Computed values

PBEsol predicts that Cu2HgSiSe2Te2 (Fmm2) has a softest optical mode frequency at q = 0 (negative if unstable) of 26.99 cm-1. r²SCAN+rVV10 predicts that Mo3S4Se2 (P3m1) (on the lattice of Zr3S4Se2) (remark: doubtful: two programs disagree under rVV10) has a density of states within about 0.2 eV of the Fermi energy of 0.620 states/eV per atom, a DOS spin polarization near EF of 99.99 % and a maximum spin magnetic moment on a single atom of 1.796 Bohr magnetons. r²SCAN+D4+SOC gives Ba3SrCa2S6 (Cm) a computed smallest valence-to-conduction band gap at the same k-point of 2.735 eV. HSE06 gives RuPd₃ (No. 221) a second-order elastic constant C44 of 125.2 GPa, a Poisson's ratio (Voigt–Reuss–Hill average) of 0.304, a polycrystalline longitudinal elastic wave velocity vl of 5.338 km s⁻¹, a speed of sound (shear waves, polycrystal) of 2.833 km s⁻¹ and a Debye temperature from elastic wave velocities of 387.4 K. WC gives Y₂ScInN₄ (No. 47) a computed smallest valence-to-conduction band gap at the same k-point of 0.654 eV. LDA gives AlAsO4 (P3121) a ΔHf of -2.1 eV/atom. Measurements on it find a formation enthalpy of -1431.1 kJ/mol (298.15 K). PBEsol predicts that SrZnO₂ (No. 166) has a low-frequency dielectric constant of 43. optB86b-vdW predicts that CdZn5S5Se (P3m1) has an electron effective mass of 0.15 mₑ. optB88-vdW gives 15R-ZnS a computed electronic band gap of 2.1 eV. In experiments on ZnS (phase not stated), the band gap is 3.54 eV (298 K). HSE06 gives coesite (SiO₂) a computed electronic band gap of 7.7 eV. In experiments on SiO2 (amorphous, fused silica), the band gap is 9.0 eV (298 K). SCAN predicts that InAl₄P₄As (No. 160) (remark: doubtful: it includes the strain energy of another functional's geometry) has a ΔHf of -0.6 eV/atom. MACE-MPA-0 (machine-learned potential) predicts that Hf2Ti3Mn (R-3m) (remark: without LO-TO splitting) has a highest phonon wavenumber at q = 0 (without LO–TO splitting) of 262 cm-1. LDA predicts that CaMg2Sb2 (P-3m1) has a cell volume per atom of 27 A^3/atom. Experimentally, it has a volume of 28.51 Å³/atom (diffraction). r2SCAN gives LuAgSn (No. 186) (on the lattice of ScAgSn) a bulk resistivity at room temperature of 21 uOhm cm. r²SCAN-L gives BaPdAgIn (No. 160) a ΔHf of -0.5 eV/atom. HSE06 gives TaCu₅ (No. 123) a softest optical mode frequency at q = 0 (negative if unstable) of 84.77 cm-1.